Computed values

At the DFT-r2SCAN level, rhombohedral ScGaN$_2$ in R$\bar{3}$m (on the lattice of ScInN2) shows a calculated bandgap of 1.13 eV.
According to DFT-HSE06, 2H-CuScO$_2$ in P6$_3$/mmc has a calculated min. direct gap of 3.858 eV. In experiments on CuScO2 (3-layer polytype, R-3m), the optical gap is 3.88 eV (powder, UV-vis absorption spectra).
According to DFT-PBE, AlNbO4 in I41/a has a Voigt–Reuss–Hill shear modulus of 57.48 GPa, a VRH Young's modulus of 157.7 GPa, a Poisson's ratio (Hill) of 0.371, a polycrystalline longitudinal elastic wave velocity v$_l$ of 7.383 km/s and a transverse wave speed c$_T$ in a polycrystalline solid of 3.339 km/s.
According to DFT-PBE, monoclinic Ga$_7$P$_4$Sb$_3$ in Cm (+1.5% biaxial strain in the (001) plane) has an E$_{strain}$ of 3.721 meV per atom and a mean in-plane normal stress in the tension-positive convention of 1.680 GPa.
According to PET-OMAD-S+D3(BJ) (machine-learned potential), orthorhombic Cd$_2$ZnS$_3$ in Imm2 has a bulk elastic modulus of 70 GPa.
At the PET-MAD-S 1.6+D3(BJ) (machine-learned potential) level, monoclinic Nb$_4$As$_3$P in C2 shows a bulk elastic modulus of 165 GPa.
At the rVV10 level, trigonal GeSi$_7$C$_8$ in P3m1 (+1% uniaxial strain along [0001]) shows a V/N of 10.9 A^3/atom.
According to DFT-PBEsol, orthorhombic Pb$_3$GeSn$_2$ in Imm2 has a volumetric mass density of 7.207 g/cc, an average nearest-neighbor distance of 2.814 Å, a length of lattice vector a of 4.595 Å, a b lattice parameter of 4.659 Å, a cell length c of 20.05 Å and an average nearest-neighbor distance at the 4-coordinate Pb site of 2.897 Å.
At the DFT-PBE level, rock-salt CdS in Fm-3m shows a Poisson's ratio (Hill) of 0.293, a polycrystalline longitudinal elastic wave velocity v$_l$ of 4.552 km/s, a transverse wave speed c$_T$ in a polycrystalline solid of 2.462 km/s and a Debye characteristic temperature from elastic data of 297.1 K. When CdS (P63mc) is measured, the Poisson's ratio is 0.38, the longitudinal speed of sound is 4.5 km/s (single crystal, 300 K, piezoelectrically active mode) and the Debye temperature is 210 K (300 K). When CdS (hexagonal, point group 6mm, P63mc) is measured, the transverse speed of sound is 1800 m/s (single crystal, shear mode).
According to DFT-r2SCAN, monoclinic Sc$_4$InN$_5$ in C2/m (+1% biaxial strain in the (001) plane) has a maximum first-shell In–neighbour separation r$_{max}$ of 2.345 Å and a strain along the (001) plane normal of -0.586 %.
At the HSE03 level, wurtzite MgSe in P6$_3$mc (+3% biaxial strain in the (11-20) plane) shows a calculated min. direct gap of 3.164 eV. In experiments on unstrained MgSe (zinc blende, F-43m), the band gap is 4.05 eV (300 K).
According to GFN1-xTB (tight binding), WMoS4 in P-6m2 (-1.2% biaxial strain in the (0001) plane) (remark: doubtful: it relaxed to a cell whose proportions differ from the given one's by over 8%) has a V/N of 17.0 A^3/atom.
According to DFT-PBE, orthorhombic Pt$_3$Cd$_3$Sn$_2$ in Pmm2 (+2% biaxial strain in the (001) plane) has a length of lattice vector a of 3.498 Å, a b lattice parameter of 8.382 Å, a cell length c of 5.850 Å, a volumetric mass density of 11.23 g/cc, an average nearest-neighbor distance of 2.748 Å and a minimum distance from Pt to its nearest neighbors of 2.650 Å.
At the RPBE level, GeBiSbTe4 in C2/m (-0.8% isotropic strain within the (001) plane) (remark: doubtful: the average over energy may be far from the value at the Fermi level itself, and can even change the other way) shows an average DOS within approximately ±0.4 eV of the Fermi level of 0.430 states/eV per atom.
At the PBE+U level, orthorhombic CdCoO$_2$ in Pbam shows a maximum site-projected spin moment of 2.610 μ_B.
At the r2SCAN+D3(BJ) level, trigonal In$_3$GaSe$_3$S in P3m1 (+1.6% biaxial strain in the (0001) plane, other dimensions held) shows a calculated min. direct gap of 0.545 eV.